Computed values

FeMoS3O12 (#146) was studied in HSE06, where its bandgap calculated with the HSE06 hybrid functional equals 0.96 eV. Within HSE06, Co3O5 (C2/c) is found to have a bandgap calculated with the HSE06 hybrid functional of 1.50 eV. FeO2 (#162) was studied in HSE06, where its bandgap calculated with the HSE06 hybrid functional equals 1.21 eV. Within HSE06, RhNiF7 (#74) is found to have a bandgap calculated with the HSE06 hybrid functional of 0.58 eV. ZnBaSbF (#129) was studied in HSE06, where its bandgap calculated with the HSE06 hybrid functional equals 0.13 eV. Rb8O3 (#221) was studied in HSE06, where its bandgap calculated with the HSE06 hybrid functional equals 0.15 eV. MoNaSi2O6 (#2) was studied in HSE06, where its bandgap calculated with the HSE06 hybrid functional equals 3.77 eV. Fe2CaO5 (#59) was studied in HSE06, where its bandgap calculated with the HSE06 hybrid functional equals 2.39 eV. FeZnO3 (#146) was studied in HSE06, where its bandgap calculated with the HSE06 hybrid functional equals 0.88 eV. tetragonal CuSrO2 was studied in HSE06, where its bandgap calculated with the HSE06 hybrid functional equals 2.16 eV. Experiment gives CuSrO2 (Cmcm) a band gap of 1.42 eV (single crystal, 300 K, polarized absorption). double perovskite FeSr2SbO6 (#14) was studied in HSE06, where its bandgap calculated with the HSE06 hybrid functional equals 2.37 eV. Within HSE06, FeVSb2O8 (Imm2) is found to have a bandgap calculated with the HSE06 hybrid functional of 1.45 eV. Within HSE06, Cs3NiO6 (#15) is found to have a bandgap calculated with the HSE06 hybrid functional of 2.49 eV. Within HSE06, VMg2F6 (#136) is found to have a bandgap calculated with the HSE06 hybrid functional of 3.86 eV. Within HSE06, K2MnI6 (P21/c) is found to have a bandgap calculated with the HSE06 hybrid functional of 0.15 eV. CaMn4Fe3O12 (Im-3) was studied in HSE06, where its bandgap calculated with the HSE06 hybrid functional equals 0.00 eV.